| Crystal | Symmetry | System | Theory | Remark | Result | observed |
|---|---|---|---|---|---|---|
| Zn2TeSe | I-42d | - | PET-OMat-S (machine-learned potential) | - | heat of formation -0.6 eV/atom | - |
| Nb<sub>2</sub>AlGa | I-4m2 | 1:1 superlattice | revTPSS | - | electronic DOS in a window of about ±0.4 eV centered on the Fermi energy 0.353 states/eV per atom | - |
| Ag<sub>2</sub>AlGaO<sub>4</sub> | R-3m | 1:1 superlattice | r2SCAN+D3(BJ) | - | m<sub>e</sub>* 0.42 mₑ | - |
| MnP-type PdSi | - | - | HSE06 | - | electronic DOS in a window of about ±0.4 eV centered on the Fermi energy 0.207 states/eV per atom | - |
| NbNiPd | Pmmn | 2:2 superlattice | r²SCAN | - | mean interatomic distance between nickel and its 12 nearest neighbouring atoms 2.701 Å | - |
| wurtzite ZnS | - | - | BLYP+U | - | directionally averaged hole effective mass (harmonic mean) 0.439 mₑ; isotropic shear modulus μ (Hill approximation) 31.76 GPa; E<sub>VRH</sub> 80.96 GPa; C11 104.9 GPa; C12 42.37 GPa; C13 30.66 GPa | hole mass 1.4 m_e (along c, top), shear modulus 33.3 GPa (single crystal), Young's modulus 87.3 GPa (single crystal), C11 122 GPa (single crystal, ultrasonic), C12 59 GPa (single crystal, ultrasonic), C13 50.9 GPa |
| HfFeIr2Co2AlGa | P-4m2 | 1 + 1 superlattice | HSE06 | - | heat of formation -0.8 eV/atom | - |
| Pt<sub>4</sub>CuAl<sub>3</sub> | Pmmm | - | r²SCAN | - | electronic DOS in a window of about ±0.4 eV centered on the Fermi energy 0.264 states/eV per atom | - |
| Sc<sub>2</sub>RuLi | Fm-3m | - | r2SCAN+SOC | - | electronic DOS in a window of about ±0.4 eV centered on the Fermi energy 0.623 states/eV per atom | - |
| ZrTiNi<sub>2</sub>Pd<sub>2</sub> | Cmmm | 1:1 superlattice | r²SCAN | - | calculated bandgap 0.0 eV | - |
| ZnCdAs<sub>4</sub> | F222 | 1:1 superlattice | PET-MAD-S 1.6+D3(BJ) (machine-learned potential) | - | compression modulus 48 GPa | - |
| NbSe | P-6m2 | - | r²SCAN | - | electronic DOS in a window of about ±0.4 eV centered on the Fermi energy 0.637 states/eV per atom | - |
| TaNb3Co2Ni2 | Cm | 2 + 2 superlattice | r²SCAN | - | mean interatomic distance between nickel and its 9 nearest neighbouring atoms 2.597 Å; mean interatomic distance between cobalt and its 9 nearest neighbouring atoms 2.592 Å | - |
| ScSeF | P4/nmm | - | HISS+SOC | - | m<sub>e</sub>* 0.43 mₑ | - |
| K<sub>2</sub>FeRuO<sub>6</sub> | Fm-3m | 1:1 superlattice | r²SCAN | doubtful | calculated density 4.637 g/cc; average distance from each atom to its closest neighbor 2.073 Å; unit-cell edge length a 7.799 Å; mean interatomic distance between ruthenium and its 6 nearest neighbouring atoms 1.886 Å; mean interatomic distance between iron and its 6 nearest neighbouring atoms 2.013 Å | - |
| Co<sub>2</sub>InS<sub>2</sub> | I4/mmm | - | r²SCAN | - | magnetization M 0.4 μB/atom | - |